Q: What does GGA-PBE give for Be<sub>3</sub>BiSb (No. 25)?
A: The mean atomic volume is 19.9 Å³/atom.

Task: estimate the PET-OMAD-S (machine-learned potential) result for Nb<sub>2</sub>O<sub>10</sub>TaV (No. 6) (at 1.5 GPa).
Answer: mean atomic volume 12.9 Å³/atom

Q: What does GGA-PBEsol give for Ge<sub>2</sub>HfSi<sub>2</sub>Ti (No. 22) (+1.2% biaxial strain in the (001) plane)?
A: The mean atomic volume is 15.9 Å³/atom.

Q: What does PBE+D4 give for rutile magnesium fluoride?
A: The mean atomic volume is 11.5 Å³/atom.
In experiments on MgF2 (P42/mnm), the volume is 10.87 Å³/atom (diffraction).

Q: What does GGA-PBE give for AlNi<sub>6</sub>Ru (No. 123)?
A: The mean atomic volume is 11.6 Å³/atom.

Task: estimate the optB88-vdW result for AsGaInP (No. 6) (+1.2% biaxial strain in the (100) plane).
Answer: mean atomic volume 25.6 Å³/atom

Q: What does GGA-PBEsol give for RuCoAl2 (Fm-3m)?
A: The mean atomic volume is 12.4 Å³/atom.

Q: What does PET-OMat-S (machine-learned potential) give for Nb4WCN4 (P3m1)?
A: The mean atomic volume is 11.1 Å³/atom.

Q: What does LDA give for AuCs<sub>2</sub>I<sub>6</sub>Tl (No. 123) (at 2 GPa)?
A: The mean atomic volume is 37.0 Å³/atom.

Q: What does optB88-vdW give for SSe<sub>3</sub>Te<sub>2</sub>Zn<sub>6</sub> (No. 156)?
A: The mean atomic volume is 24.6 Å³/atom.

Task: estimate the LDA result for In<sub>5</sub>N<sub>8</sub>Y<sub>3</sub> (No. 35) (-2.4% biaxial strain in the (001) plane).
Answer: mean atomic volume 12.5 Å³/atom

Task: estimate the PET-OMat-S (machine-learned potential) result for rock-salt PbTe (Fm-3m).
Answer: mean atomic volume 35.5 Å³/atom
When it is measured, the volume is 33.73 Å³/atom (diffraction).